Calculated properties

Q: What does PET-OMat-S (machine-learned potential) give for Co2AgCu [P4mm]?
A: The second-order elastic constant C44 is 72.12 GPa, the Poisson's ratio (Voigt–Reuss–Hill average) is 0.332, the longitudinal wave velocity of the polycrystalline aggregate is 4.688 km s⁻¹, the aggregate shear-wave velocity VS is 2.350 km s⁻¹ and the Debye temperature (elastic) is 334.8 K.

Task: estimate the CHGNet 0.3.0 (machine-learned potential) result for Co6TiSi4 [P-6m2] (at 4 GPa).
Answer: V/N 11.5 Å³ per atom

Task: estimate the PET-OMat-S (machine-learned potential) result for FeN [I4/mmm].
Answer: V/N 8.2 Å³ per atom
In experiments on FeN (F-43m), the volume is 9.99 Å³/atom (diffraction).

Q: What does DFT-PBEsol give for TiMn2Fe5 [I4/mmm] ((001)-plane biaxial strain: -1.5%) (remark: doubtful: it relaxed to a cell whose proportions differ from the given one's by over 8%)?
A: The density of electronic states g(E) within roughly 0.2 eV on either side of the Fermi level is 1.027 states/eV per atom, the spin polarisation near the Fermi level is -9.72 %, the maximum local spin moment is 1.444 μ_B, the E_strain is 6.028 meV per atom and the avg. in-plane stress (+ = tension) is -6.227 GPa.